Simulation summary

MnAlSi (I4mm) by r²SCAN → highest principal lattice thermal conductivity (LTC) at 300 K from an r2SCAN phonon BTE calculation 37.36 W/(m K), r2SCAN gain in phonon thermal conductivity at 300 K with all elements monoisotopic 1.2 %
CoRu3Sb9Te3 (R-3) by r²SCAN → highest principal lattice thermal conductivity (LTC) at 300 K from an r2SCAN phonon BTE calculation 10.52 W/(m K), r2SCAN lattice thermal conductivity for 50 nm grains normalized to the bulk value at 300 K 29 %
Cd2ZnBe7Te10 (P-4m2), temperature: 300 by r2SCAN+rVV10 → highest principal lattice thermal conductivity (LTC) at 300 K from an r2SCAN phonon BTE calculation 10.64 W/(m K), mean κ_lat at 300 K with no phonon–isotope scattering (r2SCAN phonon BTE) 9.12 W/(m K), r2SCAN BTE 4ph share of heat-carrying phonon scattering at T = 300 K 12.0 %, Λ at κ_cum/κ_L = 0.5 (r2SCAN phonon BTE, 300 K) 45.0 nm, BTE-calculated LTC along the a axis at 300 K using r2SCAN 10.64 W/(m K), κ_L along b at 300 K (r2SCAN, phonon BTE) 10.64 W/(m K)
CsRbPbSi (I41/a), temperature: 300 by r²SCAN → highest principal lattice thermal conductivity (LTC) at 300 K from an r2SCAN phonon BTE calculation 0.25 W/(m K), mean κ_lat at 300 K with no phonon–isotope scattering (r2SCAN phonon BTE) 0.24 W/(m K), r2SCAN BTE 4ph share of heat-carrying phonon scattering at T = 300 K 7.7 %, Λ at κ_cum/κ_L = 0.5 (r2SCAN phonon BTE, 300 K) 19.1 nm, BTE-calculated LTC along the a axis at 300 K using r2SCAN 0.25 W/(m K), κ_L along b at 300 K (r2SCAN, phonon BTE) 0.25 W/(m K)
ScIn(PO4)2 (I-4m2) by r²SCAN → highest principal lattice thermal conductivity (LTC) at 300 K from an r2SCAN phonon BTE calculation 11.16 W/(m K)
scheelite LuVO4 by r²SCAN → highest principal lattice thermal conductivity (LTC) at 300 K from an r2SCAN phonon BTE calculation 6.73 W/(m K)
chalcopyrite CuGaTe2, temperature: 300 by r²SCAN → highest principal lattice thermal conductivity (LTC) at 300 K from an r2SCAN phonon BTE calculation 11.84 W/(m K), mean κ_lat at 300 K with no phonon–isotope scattering (r2SCAN phonon BTE) 12.08 W/(m K), r2SCAN BTE 4ph share of heat-carrying phonon scattering at T = 300 K 15.0 %, Λ at κ_cum/κ_L = 0.5 (r2SCAN phonon BTE, 300 K) 174.4 nm, BTE-calculated LTC along the a axis at 300 K using r2SCAN 11.84 W/(m K), κ_L along b at 300 K (r2SCAN, phonon BTE) 11.84 W/(m K) [measured: thermal conductivity 6.7 W/(m K) (300 K, less the electrons' part, lattice part)]
BiMgO3 (R3) by r²SCAN → highest principal lattice thermal conductivity (LTC) at 300 K from an r2SCAN phonon BTE calculation 3.61 W/(m K)
Sc2Se3 (Fddd), temperature: 300 by r²SCAN → highest principal lattice thermal conductivity (LTC) at 300 K from an r2SCAN phonon BTE calculation 4.20 W/(m K), mean κ_lat at 300 K with no phonon–isotope scattering (r2SCAN phonon BTE) 4.07 W/(m K), r2SCAN BTE 4ph share of heat-carrying phonon scattering at T = 300 K 3.9 %, Λ at κ_cum/κ_L = 0.5 (r2SCAN phonon BTE, 300 K) 65.6 nm, BTE-calculated LTC along the a axis at 300 K using r2SCAN 4.05 W/(m K), κ_L along b at 300 K (r2SCAN, phonon BTE) 4.20 W/(m K)
Li2BeSiO4 (P21/c) by r²SCAN → highest principal lattice thermal conductivity (LTC) at 300 K from an r2SCAN phonon BTE calculation 13.73 W/(m K)
CuNb3O8 (P-1), temperature: 300 by r²SCAN → highest principal lattice thermal conductivity (LTC) at 300 K from an r2SCAN phonon BTE calculation 6.49 W/(m K), mean κ_lat at 300 K with no phonon–isotope scattering (r2SCAN phonon BTE) 4.61 W/(m K), r2SCAN BTE 4ph share of heat-carrying phonon scattering at T = 300 K 13.3 %, Λ at κ_cum/κ_L = 0.5 (r2SCAN phonon BTE, 300 K) 5.9 nm, BTE-calculated LTC along the a axis at 300 K using r2SCAN 6.02 W/(m K), κ_L along b at 300 K (r2SCAN, phonon BTE) 6.08 W/(m K)
ZnV4Se8 (F-43m), temperature: 300 by r²SCAN (remark: without scattering by spins) → highest principal lattice thermal conductivity (LTC) at 300 K from an r2SCAN phonon BTE calculation 8.76 W/(m K), mean κ_lat at 300 K with no phonon–isotope scattering (r2SCAN phonon BTE) 8.91 W/(m K), BTE-calculated LTC along the a axis at 300 K using r2SCAN 8.76 W/(m K), κ_L along b at 300 K (r2SCAN, phonon BTE) 8.76 W/(m K), c-axis phonon thermal conductivity κ_ph at T = 300 K (Boltzmann transport equation, r²SCAN meta-GGA) 8.76 W/(m K)